First-principles data

compound; symmetry; system; functional; remark; result; experiment
Pd2AuInSn; P3m1; -; DFT (PBEsol); -; product of resistivity and electron mean free path along the c direction 15.86 10⁻¹⁶ Ω m²; -
Cd2Zn2Se3Te; C2; -; PET-MAD-S 1.6 (machine-learned potential); -; atomic volume 27.0 Å³/atom; -
SrPtP; P-6m2; -; RPA@r2SCAN; -; ΔEf -1.11 eV atom⁻¹; -
NbCo5; Cmmm; -; DFT (r2SCAN); -; atomic volume 11.7 Å³/atom; -
CaAu2Ag2; I4/mmm; -; PET-OMat-S (machine-learned potential); -; atomic volume 22.0 Å³/atom; -
In2CoNiSb2; R3m; +1% biaxial strain in the (10-10) plane; DFT (r2SCAN); -; "DOS within ~0.2 eV of EF 0.310 states/eV per atom; energy relative to the unstrained structure 1.909 meV per atom; mean in-plane normal stress in the tension-positive convention 1.544 GPa"; -
V4Pt; R-3m; -; PET-OMat-S (machine-learned potential); -; ΔEf -0.29 eV atom⁻¹; -
aluminum tetraoxycarbide; Cmc2_1; +2% strain along [010], no Poisson relaxation; r2SCAN+D3(BJ)-ATM; -; "energy relative to the unstrained structure 2.744 meV per atom; uniaxial stress (tension positive) 3.552 GPa"; -
Fe2CoNiPd4P4; I-42m; -; LDA (VWN); -; computed band-gap energy 0.00 eV; -
Ti6Al2InN3; C2/m; -; hybrid DFT (HSE06); -; ΔEf -1.17 eV atom⁻¹; -
SrCu2Al3; P6/mmm; -; hybrid DFT (HSE06); -; computed band-gap energy 0.00 eV; -
CuIn4; Pm-3m; -; DFT (r2SCAN); -; ΔEf 0.13 eV atom⁻¹; -
oxygen difluoride; I4_1/amd; at a pressure of 2 GPa; HSE06+D3; doubtful: two programs disagree under rVV10; computed minimum vertical band gap 6.001 eV; -
AgBa2TlI6; R3; -; PBEsol+D3; -; computed band-gap energy 2.64 eV; -
Ba2AuCu; P4/mmm; -; PET-MAD-S 1.6 (machine-learned potential); -; atomic volume 30.8 Å³/atom; -
ScTiP2; R-3m; -; DFT (r2SCAN); -; lowest zone-center optical phonon frequency (negative if imaginary) 195.5 1/cm; -
h-BN; P63/mmc; +1.5% shear strain between [1-100] and [0001]; hybrid DFT (HSE06); -; computed minimum vertical band gap 5.973 eV; BN (hexagonal (layered), P63/mmc): smallest direct gap 6.42 eV (film, 300 K, photocurrent excitation spectroscopy)
Mo3WO12; Cm; -; hybrid DFT (HSE06); -; computed band-gap energy 2.38 eV; -
BaLaNiO4; I4mm; -; DFT (PBEsol); -; bulk modulus B 146 GPa; -
CuInZrSe3; P2_1/m; -; hybrid DFT (HSE06); -; computed band-gap energy 0.77 eV; -
Hg2Ge2P3Bi; C2; -; DFT (PBEsol); -; ⟨dNN⟩ (Bi site, 4-fold coordination) 2.765 Å; -
MgPt6Pd; Fm-3m; -; rSCAN; -; computed band-gap energy 0.00 eV; -
SrMgAl4; P6/mmm; +2% uniaxial strain along [11-20], other dimensions held; DFT (r2SCAN); -; DOS within ~0.2 eV of EF 0.491 states/eV per atom; -
InGaAlAs3; P3m1; -; DFT (PBEsol); -; bulk modulus B 65 GPa; -